{"formula": "In2GaAs2Sb", "sg": "P3m1", "case": "+0.8% uniaxial strain along [0001]", "xc": "r²SCAN+SOC", "volume per atom [Å3/atom]": 28.8}
{"formula": "CaMoB4", "sg": "#191", "xc": "HSE06", "volume per atom [Å3/atom]": 9.9}
{"formula": "SrO2", "sg": "Immm", "case": "+1% uniaxial strain along [100]", "xc": "GGA-PBEsol", "volume per atom [Å3/atom]": 15.0, "measured": "unstrained SrO2 (I4/mmm): volume = 13.76 Å³/atom (diffraction)"}
{"formula": "LaCuSeTe", "sg": "#166", "xc": "HSE06", "volume per atom [Å3/atom]": 27.6}